First-principles data

## trigonal Pd3TeSe5 (P3m1, trigonal), cell parameters taken from Pt3TeSe5
LDA (VWN) results
theoretical band gap: 0.00 eV

## cubic perovskite calcium titanium trioxide
DFT (r2SCAN) results
theoretical smallest direct gap: 2.820 eV
experiment: CaTiO3 (orthorhombic perovskite, Pnma): smallest direct gap = 3.5 eV (Gamma-Gamma, approximate)

## orthorhombic TaTiRu2Rh2Co2 (Pmmm, orthorhombic)
DFT (r2SCAN) results
theoretical band gap: 0.00 eV

## iron diiodide, two-dimensional structure, +1% equibiaxial in-plane strain
DFT (PBEsol) results
remark: not the ground state
magnetic moment: 1.33 μB per atom

## trigonal tantalum tungsten molybdenum selenide TaWMo2Se8 (P3m1, trigonal), +1% (0001) biaxial strain
PBE+D3(BJ) results
lattice constant a: 3.350 Å
lattice constant c: 25.30 Å
density: 8.026 g/cm³
mean distance to the nearest neighbour: 2.553 Å
shortest distance from Mo to its first shell of neighbours: 2.542 Å
longest distance from Mo to its first shell of neighbours: 2.543 Å

## BP (P-6m2)
DFT (LDA) results
shear modulus (Hill average): 48.84 GPa
Young's modulus (Hill average): 120.1 GPa
energy relative to the P63/mmc structure: 2.83 meV/atom
Poisson's ratio (Hill average): 0.229
experiment: BP (F-43m): shear modulus = 136 GPa, Young's modulus = 362 GPa (polycrystal, nanoindentation), Poisson's ratio = 0.15 (polycrystal, derived from nanoindentation modulus and X-ray bulk modulus)

## trigonal strontium zinc phosphide SrZn2P2 (P-3m1, trigonal)
DFT (r2SCAN) results
lowest optical phonon at the zone centre (negative if imaginary): 85.73 cm⁻¹

## Sn2SSe (Pmm2), -1.5% uniaxial strain along [010]
DFT (PBEsol) results
lowest optical phonon at the zone centre (negative if imaginary): -25.32 cm⁻¹

## Fe2AlB2 MAB phase, (001)-plane biaxial strain: +1.6%, cell clamped out of plane
DFT (PBE) results
remark: doubtful
energy relative to the unstrained cell: 7.540 meV/atom

## orthorhombic indium silver oxide InAgO (Cmme, orthorhombic)
DFT (PBEsol) results
remark: doubtful: the average over energy may be far from the value at the Fermi level itself, and can even change the other way
density of states within about 0.4 eV of the Fermi level: 0.136 states/eV per atom

## orthorhombic ordered CdS0.75Te0.25 (Amm2, orthorhombic), +3% (010) biaxial strain
Stillinger-Weber (force field) results
volume: 28.1 Å³ per atom

## rhombohedral sodium metaniobate (R3m, rhombohedral), -1.5% (0001) biaxial strain
GW (G₀W₀@PBE) results
theoretical smallest direct gap: 4.816 eV
experiment: unstrained NaNbO3 (Pbcm): smallest direct gap = 4.45 eV (295 K, spectroscopic ellipsometry)

## orthorhombic Mn-Co-Pt-Ni compound MnCoPtNi (Pmm2, orthorhombic), +0.5% (100) biaxial strain
SevenNet-0 (machine-learned potential) results
energy relative to the unstrained cell: 0.651 meV/atom
mean in-plane stress, positive in tension: 1.679 GPa

## calcite-type strontium carbonate, under uniaxial strain of -1.5% in the [1-100] direction
HSE06@PBE results
theoretical smallest direct gap: 6.704 eV

## monoclinic Nb3AsP2 (Cm, monoclinic)
DFT (r2SCAN) results
theoretical band gap: 0.00 eV

## PbSiC2 (P3m1), on the lattice of SnSiC2
HSE06@PBE results
theoretical smallest direct gap: 1.393 eV

## monoclinic Fe-Co compound Fe6Co (C2/m, monoclinic), under uniaxial strain of -1% in the [001] direction
PET-OMat-S (machine-learned potential) results
volume: 11.4 Å³ per atom

## trigonal ordered Mg0.5Zn0.5Se (P3m1, trigonal), under uniaxial strain of +0.5% in the [1-100] direction
DFT (PBE) results
lattice constant a: 4.160 Å
lattice constant c: 6.779 Å
density: 4.061 g/cm³
mean distance to the nearest neighbour: 2.513 Å
shortest distance from Se to its first shell of neighbours: 2.486 Å
longest distance from Se to its first shell of neighbours: 2.609 Å

## monoclinic PtNiGeSi (P21/m, monoclinic), cell parameters taken from PtPdGeSi
DFT (PBEsol) results
density of states within about 0.2 eV of the Fermi level: 0.381 states/eV per atom

## MoN (P63/mmc), +1.6% biaxial strain in the (10-10) plane
DFT (PBE) results
volume: 10.3 Å³ per atom
experiment: unstrained MoN (P63mc): volume = 10.01 Å³/atom (diffraction)

## Pd (Im-3m)
DFT (r2SCAN) results
density of states within about 0.2 eV of the Fermi level: 1.292 states/eV per atom
mean Fermi velocity: 4.685 10⁵ m/s

## orthorhombic barium hafnium titanium oxide Ba3HfTi2O9 (Amm2, orthorhombic)
MACE-MPA-0 (machine-learned potential) results
lowest optical phonon at the zone centre (negative if imaginary): -248.5 cm⁻¹

## monoclinic titanium palladium nickel silicide TiPdNi2Si4 (Pm, monoclinic), -3% (001) biaxial strain
revPBE results
volume: 13.7 Å³ per atom

## monoclinic ordered IrNi3Ge0.5Si1.5 (Pm, monoclinic)
DFT (r2SCAN) results
lattice constant a: 5.275 Å
lattice constant b: 3.712 Å
lattice constant c: 7.219 Å
density: 10.50 g/cm³
mean distance to the nearest neighbour: 2.316 Å
β of the conventional cell: 90.24 °

## orthorhombic Ti2MoWCN (Imm2, orthorhombic), +0.5% (001) biaxial strain
optB88-vdW results
density of states within about 0.2 eV of the Fermi level: 0.837 states/eV per atom
energy relative to the unstrained cell: 0.960 meV/atom
mean in-plane stress, positive in tension: 2.107 GPa

## orthorhombic Ga5AlP3As3 (Pmm2, orthorhombic), under uniaxial strain of -1% in the [001] direction
DFT (PBEsol) results
theoretical band gap: 1.15 eV

## orthorhombic Tm-Co-Sn compound Tm3Co6Sn5 (Immm, orthorhombic)
DFT (PBE) results
formation energy: -0.33 eV per atom

## ordered Cd0.5Zn0.5Cl2, two-dimensional structure, +1% equibiaxial in-plane strain
DFT (r2SCAN) results
ionization energy: 8.31 eV

## rhombohedral Na2NbNO6 (R32, rhombohedral), 5 GPa
DFT (PBEsol) results
lattice constant a: 5.354 Å
lattice constant c: 14.87 Å
density: 3.358 g/cm³
mean distance to the nearest neighbour: 1.656 Å
shortest distance from Na to its first shell of neighbours: 2.191 Å
longest distance from Na to its first shell of neighbours: 2.191 Å

## tetragonal manganese ruthenium platinum oxide Mn6RuPtO2 (P4/mmm, tetragonal)
revTPSS results
magnetic moment: 1.93 μB per atom

## tetragonal yttrium gold oxide Y2AuO4 (I4/mmm, tetragonal)
SevenNet-l3i5 (machine-learned potential) results
lowest optical phonon at the zone centre (negative if imaginary): -202.6 cm⁻¹

## spinel trizirconium tetranitride
rSCAN results
volume: 13.6 Å³ per atom
experiment: Zr3N4 (I-43d): volume = 10.94 Å³/atom (diffraction)